PBE+D3 gives ordered Mg0.5Zn0.5O [P3m1, No. 156] (remark: doubtful: it includes the strain energy of another functional's geometry) a ΔEf of -2.0 eV/atom.
SevenNet-l3i5 (machine-learned potential) predicts that PdPtTe2Se2 [P3m1, No. 156] (1/1 superlattice) (remark: doubtful: it relaxed to a cell whose proportions differ from the given one's by over 8%) has a GH of 11.92 GPa, a VRH-averaged elastic modulus E of 31.73 GPa, an elastic constant C11 of 69.70 GPa, an elastic constant C12 of 31.11 GPa, an elastic constant C13 of 24.51 GPa and an elastic constant C33 of 26.35 GPa.
hybrid DFT (HSE06) predicts that CrNF [Cmmm, No. 65] has a calculated electronic band gap of 0.0 eV.
DFT (PBE) gives Cd2ZnHgS2Se2 [R3m, No. 160] (2/2 superlattice) a ΔEf of -0.5 eV/atom.
DFT (PBE) predicts that In2Ga2PAs3 [R3m, No. 160] has a volume per atom of 26 Å³ per atom.
PET-OMAD-S (machine-learned potential) predicts that ordered Sc0.5Ga0.5N [P3m1, No. 156] has a volume per atom of 13 Å³ per atom.
RPBE gives Ta2AsP [Imm2] a calculated electronic band gap of 0.0 eV.
DFT (PBE) predicts that CaSrSi [Pnma] has a calculated electronic band gap of 0.3 eV.
r2SCAN+D4 predicts that a sheet of MgCl2 (two layers, parallel, Cl over a deeper Cl) has an ionization potential of 8.6 eV.
PBE+D3 predicts that a two-dimensional crystal of BiSbSe2Te has an E_vac − E_CBM of 4.6 eV.
r2SCAN+rVV10 predicts that Cs2HgPbF6 [P4/mmm] (1 + 1 superlattice) has a calculated electronic band gap of 0.9 eV.
DFT (PBE) gives TiGeSi [F222, No. 22] a volume per atom of 15 Å³ per atom.
DFT (PBEsol) predicts that Pb2CSi [R3m, No. 160] has a volume per atom of 24 Å³ per atom.
MACE-MPA-0 (machine-learned potential) predicts that Pd2Fe2CoPtNi2 [Pmmm, No. 47] (1/1 superlattice) has a GH of 86.39 GPa and a VRH-averaged elastic modulus E of 224.9 GPa.
In the lab, Pb (Fm-3m) shows a plasma energy of 7.36 eV (Drude fit by eye to infrared optical constants). DFT (PBEsol) predicts that fcc Pb has a Drude plasma energy ħω_p averaged over directions of 9.424 eV and a mean ρ0 × λ over crystal directions of 8.045 10⁻¹⁶ Ω m².
DFT (PBE) gives Nb4AlGaC2 [P-6m2, No. 187] (3/3 superlattice) a calculated electronic band gap of 0.0 eV.
PBE+D3(BJ) gives V2SSeTe2 [P3m1, No. 156] a volume per atom of 21 Å³ per atom.
PET-MAD-S 1.6 (machine-learned potential) predicts that Mg3SbAs [P2/c, No. 13] (2/2 superlattice) has a volume per atom of 24 Å³ per atom.
PBE0+D3(BJ)-ATM predicts that a two-dimensional crystal of ordered In0.5Ga0.5Te (bilayer, parallel stacking, Te over Ga) has a calculated electronic band gap of 2.0 eV.
DFT (PBEsol) predicts that Hf2SiGeO8 [Cmmm] (1 + 1 superlattice) has a ΔEf of -2.9 eV/atom.
HSE06@PBE predicts that a two-dimensional crystal of MoTe2 (two monolayers stacked with a 180° twist, tellurium above molybdenum) has a calculated minimum vertical band gap of 1.602 eV.
LAK gives MgNb3 [Pm-3n, No. 223] (remark: doubtful: it includes the strain energy of another functional's geometry) a ΔEf of 0.3 eV/atom.
DFT (PBEsol) predicts that AuSn2Sb2 [Aea2, No. 41] (1/1 superlattice) (remark: doubtful) has an electronic DOS in a window of about ±0.4 eV centered on the Fermi energy of 0.486 states/eV per atom.
DFT (PBEsol) predicts that a sheet of GeBi2Te4 (remark: doubtful) has an ionization potential of 4.7 eV.